Computed values

Crystal; Symmetry; System; Theory; Remark; Result; experiment
amorphous HfO2 bearing 6.7 OH groups per square nanometer; -; "surface Hf atom (bonded to 6 O, and to N of the adsorbate; 3.2 Å below the adsorbate-free surface's top heavy atom) beside intact adsorbed HNMe2, surface coverage 0.84 nm⁻²"; PBEsol ΔSCF on r2SCAN+rVV10 geometries; "its lab check passed, but had no case like this; one small patch, and a learned potential made the glass; its calibration, in a metal, may not carry over; less sure for a transition metal in a compound"; Hf 4f7/2 core ionization energy (relative to the vacuum level of the surface with no adsorbate, calibrated using one experimental peak) 20.35 eV; -
otherwise hydrogen-terminated Si(001)-2×1 surface; -; "reaction SnH2* → Sn* + H2(g) (elimination from an adsorbed fragment; the group's H leaves with one of its own H atoms) bridging neighbouring atoms of two dimers in one row (Si and Si), cell area 2.36 nm²"; HSE06-D3(BJ)//r2SCAN+rVV10; its k-points omit Γ, so the gap may be too wide; "computed gap between the highest occupied and lowest unoccupied levels of the unreacted thin slab (surface states included) 2.39 eV; E_HOMO − E_vac of the slab before the reaction step -5.57 eV; E_LUMO of the slab vs. vacuum (before the step) -3.18 eV; computed E_gap (thin slab, incl. surface states, TS) 2.08 eV; computed electronic gap of the thin slab model with its surface states following the reaction and release of any volatile product 1.61 eV; vacuum-aligned highest occupied eigenvalue of the slab in the final state without any gas-phase product -5.12 eV"; -
Ni2Si; Pnma; -; RPBE; -; "length of lattice vector a 5.068 Å; lattice constant b 3.7582 Å; lattice parameter c 7.125 Å"; a = 5.001, b = 3.727, c = 7.054 Å (powder, Guinier X-ray diffraction, on the paper's own axes)
non-crystalline In–Ga–Zn oxide with [In]:[Ga]:[Zn] = 5:1:6; -; "O atom (neighbours Zn at 1.95 Å (which has 4 O), Zn at 2.03 Å (4 O), Zn at 2.08 Å (3 O), In at 2.21 Å (5 O); 2.55 Å from the defect) at interstitial H (charge -1; as H on metal; nearest metals Zn at 1.7 Å, Zn at 1.8 Å, Zn at 2.7 Å, Zn at 3.1 Å and Zn at 3.2 Å)"; LAK on r2SCAN geometries; "such values missed their lab check; a learned potential made the glass; usually not the lowest form at this charge"; "electric quadrupole coupling constant C_Q of the O-17 nucleus -2.10 MHz; η (EFG) 0.25"; -
CaZrO3 perovskite; -; (001) film, +1% epitaxial strain, P21/m phase, pseudocubic a ≤ b, monodomain, at constant strain and T = 0 K; LDA; not checked against measurements; "average static dielectric constant 43.5; out-of-plane ε(0) 27.1; static dielectric tensor component εaa 33.5; static dielectric constant along b 69.9; εc(0) 27.1"; -
bare Ru(0001); -; "tetrakis(dimethylamido)hafnium adsorbed on a full inhibitor layer of CF3COOH (bound by CF3COOH → C2O2F3* + ½ H2; 6.3 per nm²), less one molecule per cell,, 1.57 nm² cell, gas at 10 Pa"; transition-state theory on optB88-vdW//r2SCAN+rVV10; "not checked against measurements; the adsorbed precursor is ionized, so this holds only at about one per cell; with estimated vibrations"; log₁₀ of the equilibrium fractional surface coverage of the undissociated molecule at 250 °C, reactions excluded -5.4; -
surface decomposition of CH3NH2* to CH3NH* + H* on the Si termination of tetragonal-phase WSi2(112); -; -; harmonic transition-state theory on r2SCAN+rVV10//rev-vdW-DF2; the same calculation in rev-vdW-DF2 missed its lab check on barriers; "base-10 logarithm of the forward reaction rate constant in s⁻¹ at 200 °C 4.3; base-10 logarithm of the forward reaction rate constant in s⁻¹ at 300 °C 5.8; base-10 logarithm of the forward reaction rate constant in s⁻¹ at 400 °C 6.9; log10 of the reverse rate coefficient in s⁻¹ per surface site at 300 °C, for unit coverages of the reacting species -1.2; reactive sticking coefficient at 300 °C (log10) 0.0"; -
step c-[CH2CH2CH2CHCHCH](ad) → chd(ad) + H(ad) on the (110) facet of Mo; -; chd: 1,3-cyclohexadiene; harmonic transition-state theory on optB88-vdW//rev-vdW-DF2; the same calculation in rev-vdW-DF2 missed its lab check on barriers; "base-10 logarithm of the forward reaction rate constant in s⁻¹ at 200 °C 10.1; base-10 logarithm of the forward reaction rate constant in s⁻¹ at 300 °C 10.6; base-10 logarithm of the forward reaction rate constant in s⁻¹ at 400 °C 11.0; log10 of the reverse rate coefficient in s⁻¹ per surface site at 300 °C, for unit coverages of the reacting species 6.1"; -
SiH3(NiPr2) on clean β-Ga2O3(010); -; coverage 0.73 per nm², reacted: split into SiC6H16N (on Ga and O) and H (on Ga), 1 Si-H bond opened; RPBE-D3//r2SCAN+rVV10; "not checked against measurements; the surface is metastable, as it has a lower form; other products may be lower"; energy of reactive adsorption from the gas phase, negative for exothermic adsorption -2.97 eV; -
Al3Zr; Pm-3m; Cl in an interstitial position (Cl(i)); PBEsol + defect scattering theory; not checked against measurements; residual resistivity per atomic percent in the dilute limit 15.7 μΩ cm per at.%; -
the aqueous oxidation of the Si-Si bond of Si(SiH3)2(OH)-SiH3 (a cluster model of silicon) by HO2⁻; -; 6 further explicit waters, etchant at 1 mol/L, multistep oxidation; ωB97M-V/SMD//B3LYP-D4; this method missed its lab check; "Gibbs free energy of activation ΔG‡ at 25 °C for the greatest climb from the reactants or any previously reached minimum 33.2 kJ/mol; log10 k (Eyring, per bond, k in s⁻¹, 25 °C, 1 M etchant) 7.0; base-10 logarithm of the second-order rate constant per bond in L/(mol·s) from the Eyring equation at 25 °C and infinite dilution 8.9"; -
clean RuAl(110); -; "F atom (bonded to Ti, and to Al of the surface; one of 2 alike) of intact adsorbed TiF4, surface coverage 1.00 nm⁻²"; r2SCAN ΔSCF on r2SCAN+rVV10 geometries; not checked against measurements; "ΔEB(F 1s) relative to Ti-bonded F in TiF4 gas with the surface's pre-adsorption work function added -3.46 eV; F 1s CLS in the initial-state approximation, relative to F bonded to Ti in gas-phase TiF4, after addition of the adsorbate-free slab's work function -0.85 eV; F 1s BE shift due to final-state effects, referenced to F bound to Ti in TiF4 vapor (WF of the adsorbate-free surface added to the BE) -2.61 eV"; -
gaseous SrF; -; name: strontium monofluoride; ωB97M-V//ωB97X-D3(BJ); not checked against measurements; "vertical IE 5.37 eV; adiabatic ionisation energy 5.30 eV; EA_vert 0.92 eV; AEA 0.93 eV; anion vertical electron detachment energy (VEDE) 0.97 eV"; -
a-InGaZnO4 (cooling rate 270 K/ps); -; O atom (bonded to 1 In and 2 Ga at 1.84 to 2.06 Å), defect-free, melt-quenched sample 2; r2SCAN with semicore states; "such values missed their lab check; a learned potential made the glass"; electric quadrupole coupling constant C_Q of the O-17 nucleus 5.60 MHz; -
ligand dissociation step Ir(hfac)(CO)(a) → Ir(CO)(a) + hfac(a) at the (111) face of Ir; -; hfac: hexafluoroacetylacetonate; RPBE//rev-vdW-DF2; DFT didn't follow the whole path; transition-state energy relative to the adsorbed reactant 0.74 eV; -
polar orthorhombic (Pca21) ZrO2 with Ca on 3.12% of the cation sites, compensating vacancies on 1.56% of the O sites and uncompensated vacancies on 1.56% of the O sites; -; stress-free, one quasi-random Zr31CaO62 cell; r2SCAN+rVV10; not checked against measurements; "unit-cell dimension a 5.269 Å; b 5.061 Å; lattice constant c 5.097 Å"; -